Computed values

Formula	Space group	System	experiment	Functional	Remark	Result
CdBr2	-	Ga-on-Cd substitution (Ga_Cd) in a sheet, 1 out of 12	-	DFT-r2SCAN	-	ionization potential 5.6 eV
Sc2InAl3N6(10-10) surface	P31m	9.8 Å slab	-	DFT-PBE	-	computed electronic band gap 2.1 eV
MoW3S8	-	sheet	-	DFT-HSE06	-	CBM depth below vacuum 3.8 eV
Fe3Co2(001) surface	I4/mmm	14.1 Å slab	-	DFT-PBEsol	-	mean distance to the closest neighbouring atom 2.402 Å; distance between the top and bottom atomic planes of the slab 12.51 Å; shortest interatomic contact 2.384 Å
CoPtNi(11-20) surface	P3m1	5.2 Å slab	-	DFT-PBEsol	-	mean distance to the closest neighbouring atom 2.384 Å; distance between the top and bottom atomic planes of the slab 4.017 Å; shortest interatomic contact 2.306 Å
Hf2Pt2S7Se	P1	neutral Hf self-interstitial (Hf_i), 24 atoms per supercell, pure elements as reference	-	optB88-vdW	doubtful: it includes the strain energy of another functional's geometry	formation energy -2.1 eV
Rb2Cd8As5P	Pm	-	-	DFT-PBE	-	ΔH_f -0.2 eV per atom
SnF4	I4/mmm	sheet, 3-layer slab	-	r²SCAN+D3(BJ)	-	computed electronic band gap 4.5 eV
L10 NiFe	P4/mmm	-	a = 2.533, c = 3.582 Å (tetrataenite, X-ray diffraction); NiFe (tetrataenite, P4/mmm): density 8.28 g/cm³	DFT-PBEsol	-	lattice constant a 2.471 Å; cell parameter along the c axis 3.523 Å; ρ 8.839 g/cm³; mean distance to the closest neighbouring atom 2.471 Å; shortest interatomic contact 2.471 Å
BiScSTe2	R3m	neutral antisite Te on the Bi sublattice (Te_Bi) (site 2 of 2), 30 atoms per supercell, pure elements as reference	-	PET-OMat-S (machine-learned potential)	doubtful: it includes the strain energy of another functional's geometry	formation energy 0.7 eV
WSSe	Imm2	sheet, 2-layer slab	-	rev-vdW-DF2	-	energy of cleavage 0.4 J/m²
Al4As3Sb	R3m	-	-	DFT-PBE	-	lattice constant a 4.143 Å; cell parameter along the c axis 40.62 Å
rock salt TiN(001) surface	Fm-3m	8.4 Å slab	TiN (Fm-3m): work function 4.7 eV	DFT-PBEsol	-	electron work function 2.8 eV
K2ClBr	R-3m	(10-10) surface, 6.4 Å film	-	HSE06@PBE	-	ionization potential 6.1 eV
Sn2SeTe	P2_1/m	sheet, 2-layer slab	-	HSE06@PBE	-	computed electronic band gap 1.2 eV
WMoN2	P3m1	S substituting for N (site 3 of 4), 1 in 16	-	DFT-r2SCAN	-	substitutional energy 1.9 eV
Co3Fe2NiP4	Pmm2	-	-	DFT-PBE	-	ΔH_f -0.5 eV per atom
Sn3C2Ge	P3m1	-	-	DFT (LDA)	-	electronic density of states near the Fermi level (within about 0.4 eV) 0.237 states/eV per atom
hcp Ni	P63/mmc	-	Ni (Fm-3m): volume 10.94 Å³/atom (293 K, diffraction)	DFT-PBE	-	average volume per atom 11 Å^3/atom
Ba3HfTi2O9	Cmm2	neutral Cu at an interstitial site (Cu_i), 30 atoms per supercell, pure elements as reference	-	SevenNet-l3i5 (machine-learned potential)	-	formation energy 4.5 eV
Pb3Sn2S4Se	R3m	(11-20) surface, 8.5 Å film	-	WC	doubtful: it includes the strain energy of another functional's geometry	specific surface energy 0.4 J/m²
Ga2PAs(11-20) surface	P3m1	5.9 Å slab	-	HSE06@PBE	-	CBM depth below vacuum 4.3 eV
beta-GaSe	P6_3/mmc	sheet, 4-layer slab	GaSe (phase not stated): electron affinity 3.35 eV	HSE06@PBE	-	CBM depth below vacuum 3.8 eV
Pb2FeTaO6	Fm-3m	neutral vacant Pb site (Va_Pb), 40-site supercell	-	AM05	not the ground state	computed gap between the highest occupied and lowest unoccupied levels 0.000 eV